At the vdW-DF-C09 level, Fe4Co in I4/mmm, #139 shows a net spin moment of 2.28 μB per atom.

At the SCAN level, Co2AgCu in P-6m2, #187 shows a net spin moment of 0.91 μB per atom.

According to r2SCAN, Na2MnCl4 in Pbam, #55 has a net spin moment of 0.71 μB per atom.

According to rSCAN, LiCrO2 in C2/m has a net spin moment of 0.00 μB per atom.

At the r2SCAN level, Ni2AlO4 in Fd-3m, #227 shows a net spin moment of 0.43 μB per atom.

According to LAK, PdMn in P4/mmm has a net spin moment of 0.00 μB per atom.

At the LDA level, manganese thiophosphate (MnPS3) in C2/m, #12 (ε_biax = -1.6% in the (001) plane) shows a net spin moment of 0.00 μB per atom.

At the LDA level, Fe2Co3Ni in P3m1, #156 (ε_biax = +3% in the (11-20) plane) shows a net spin moment of 1.78 μB per atom.

At the r2SCAN level, MnCoPd2 in Pmmm, #47 shows a net spin moment of 1.69 μB per atom.

At the r2SCAN level, WReTe4 in P-6m2, #187 shows a net spin moment of 0.16 μB per atom.

At the PBEsol level, VFeN2 in P-4m2, #115 (ε_[100] = -1%, uniaxial) shows a net spin moment of 0.14 μB per atom.

According to r2SCAN, CuFeOSe in P3m1, #156 (remark: not the ground state) has a net spin moment of 1.12 μB per atom.

According to PBE+D3(BJ), NbReS2Se2 in P3m1, #156 has a net spin moment of 0.03 μB per atom.

At the PBE level, L12 Fe3Ge (ε_[110] = -1%, uniaxial) shows a net spin moment of 1.57 μB per atom. Experimentally, unstrained Fe3Ge (Pm-3m) has a net moment of 1.65 μB/atom (by magnetisation measurements).

According to r2SCAN, RuPtAgAl in P-43m, #215 (remark: doubtful) has a net spin moment of 0.21 μB per atom.

According to r²SCAN+D4, CuInBr4 in P3m1, #156 has a net spin moment of 0.10 μB per atom.